First-principles data

Compound & Symmetry & System & Theory & Remark & top zone-centre optical mode [cm⁻¹] & measured \\
\hline
GaS & R-3m & +0.75% [11-20]/[0001] shear strain & rVV10 & without LO-TO splitting & 343 & GaS (3R rhombohedral R-3m): highest zone-centre phonon 362 cm⁻¹ (film, Raman) \\